Simulation summary

hexagonal KAgTe in P6̄m2, hexagonal by r2SCAN => calculated density 4.683 g/cm^3, average nearest-neighbor distance 3.068 Å, cell parameter a 4.767 Å, c 4.947 Å, average of the 12 shortest interatomic distances from the K site 3.701 Å
tetragonal ScPd₅Sb in P4/mmm, tetragonal by PBEsol => wavenumber of the lowest-lying optical phonon at the Brillouin zone centre (negative if imaginary) 104.2 cm-1, ρ_ab (phonon-limited, 300 K) 20.82 micro-ohm cm, c-axis ρ_e-ph at room temperature 12.57 micro-ohm cm, EPC constant λ 0.143, electron MFP at room temperature 24.49 nm
monoclinic FrGaS₂ in C2/c, monoclinic by MS1 => harmonic mean of the directional hole effective masses 2.726 m0
tetragonal PdSi₂ in I4/mcm, tetragonal by HSE06 (remark: without LO-TO splitting) => highest phonon wavenumber at q = 0 (without LO–TO splitting) 402 cm-1
tetragonal Li₆BiSb in P4/mmm, tetragonal, periodic 1/1 multilayer by PBEsol => θ_D from elastic constants 304.3 K
Sr5MgS6 in C2/m, -1.2% uniaxial strain along [010] by DD-r2SCANH => calculated lowest direct bandgap 4.819 eV
cubic NbAgCu₄ in F4̄3m, cubic by HSE06 => ν_H 0.301, longitudinal wave velocity of the polycrystalline aggregate 5.093 km s⁻¹, transverse elastic wave velocity in the polycrystal 2.718 km s⁻¹, θ_D from elastic constants 379.0 K
PdNiGe in P4/nmm, +1% uniaxial strain along [001] by HSE06 => density of states N(E) averaged over approximately E_F ± 0.2 eV 0.134 states/eV per atom, energy difference ΔE with respect to the unstrained lattice 0.886 meV/atom, σ_uniaxial (tensile > 0) 2.112 GPa
tetragonal LaRh₂B₂O in I4/mmm, tetragonal by HSE06 => formation energy from the elements -1.33 eV atom⁻¹
CaF2 in Fm-3m, +1.12% shear strain between [001] and [110] by HSEsol => calculated lowest direct bandgap 9.567 eV; vs observed: unstrained CaF2 (Fm-3m): smallest direct gap = 12.1 eV (far-UV reflectance)
orthorhombic ordered Ge₀.₅Si₀.₅O₂ in Cmmm, orthorhombic, at 3 GPa by r2SCAN => cell parameter a 6.023 Å, lattice parameter b 6.085 Å, c 2.770 Å, calculated density 5.388 g/cm^3, average nearest-neighbor distance 1.797 Å, min. Si–1NN distance 1.784 Å
monoclinic Sc₄CO in P2/m, monoclinic by PBEsol => formation energy from the elements -1.29 eV atom⁻¹
AlBNP in P3m1, -3% uniaxial strain along [1-100] by DD-PBE0 => calculated lowest direct bandgap 2.024 eV
BaLaAl2O6 in Fm-3m by HSE06 => calculated bandgap energy 0.00 eV
tetragonal ordered CdS₀.₆Se₀.₄ in I4̄m2, tetragonal, -1% [001] uniaxial strain by SevenNet-l3i5 (machine-learned potential) => wavenumber of the lowest-lying optical phonon at the Brillouin zone centre (negative if imaginary) 35.82 cm-1
rhombohedral ZnCrF₆ in R3̄, rhombohedral, -1.2% [0001] uniaxial strain by PBEsol => magnetic moment per atom 0.25 μB/atom
rhombohedral ordered HgS₀.₂Se₀.₂Te₀.₆ in R3m, rhombohedral, uniaxial strain ∥ [0001]: +2%, transverse dimensions constant by Stillinger-Weber (force field) (remark: without LO-TO splitting) => highest phonon wavenumber at q = 0 (without LO–TO splitting) 314 cm-1
tetragonal WAu₂Ag in P4/mmm, tetragonal by PBEsol => elastic tensor component C13 168.4 GPa, elastic tensor component C33 221.7 GPa, elastic tensor component C44 70.90 GPa, direction-averaged Drude plasma frequency 5.972 eV, basal-plane Drude plasma energy ħω_p 6.678 eV, intraband plasma frequency ω_p (E ∥ c) 4.218 eV
tetragonal FeNi₂HgN in P4/mmm, tetragonal by SevenNet-l3i5 (machine-learned potential) => elastic tensor component C44 44.38 GPa, ν_H 0.379, longitudinal wave velocity of the polycrystalline aggregate 4.971 km s⁻¹, transverse elastic wave velocity in the polycrystal 2.198 km s⁻¹, θ_D from elastic constants 326.0 K
orthorhombic magnesium ditelluride in Pnnm, orthorhombic by r2SCAN+D3(BJ)-ATM => calculated lowest direct bandgap 1.040 eV
rhombohedral ordered Sc₀.₇₅In₀.₁₂₅Ga₀.₁₂₅N in R3m, rhombohedral by PET-OMat-S+D3(BJ) (machine-learned potential) => formation energy from the elements -1.59 eV atom⁻¹
infinite-layer CaCuO₂, under biaxial strain of -0.8% in the (110) plane by WC => average volume per atom 11.4 A^3/atom
monoclinic RbVBr₆ in C2/m, monoclinic, using the RbVCl₆ cell parameters by PBEsol+DMFT => largest paramagnetic-state d-shell local moment at long times 0.235 μ_B, maximum instantaneous local moment of a d shell 1.696 μ_B, quasiparticle mass enhancement factor m*/m_b 1.200
rhombohedral HgAl₄As₄S in R3m, rhombohedral, using the HgGa₄As₄S cell parameters by MACE-MPA-0 (machine-learned potential) (remark: without LO-TO splitting) => highest phonon wavenumber at q = 0 (without LO–TO splitting) 402 cm-1
hexagonal Rn in P6₃/mmc, hexagonal, at 3 GPa by HSE06+D3 (remark: without LO-TO splitting) => highest phonon wavenumber at q = 0 (without LO–TO splitting) 64 cm-1
tetragonal InB₂N₂P in I4̄m2, tetragonal by r2SCAN => formation energy from the elements -0.09 eV atom⁻¹
orthorhombic HfTaWMo in Cmm2, orthorhombic, using the TiTaWMo cell parameters by r2SCAN => electrical resistivity at 300 K 13.6 micro-ohm cm
hexagonal Hf₂GeN in P6₃/mmc, hexagonal, under biaxial strain of +2.4% in the (0001) plane by r2SCAN => cell parameter a 3.322 Å, c 13.00 Å, calculated density 11.85 g/cm^3, average nearest-neighbor distance 2.403 Å, min. Hf–1NN distance 2.273 Å, longest Hf–neighbour distance in the first coordination sphere 2.273 Å
Rh10SnPb in C2/m, +2% uniaxial strain along [100], other dimensions held by PBEsol => wavenumber of the lowest-lying optical phonon at the Brillouin zone centre (negative if imaginary) 75.00 cm-1
tetragonal Ra₂AuInO₄ in P4/mmm, tetragonal by r2SCAN => average volume per atom 19.1 A^3/atom
TiGeO4 in I-4m2 by PBEsol => calculated bandgap energy 2.51 eV
half-Heusler ScNiSb by PET-OMAD-S (machine-learned potential) => average volume per atom 18.3 A^3/atom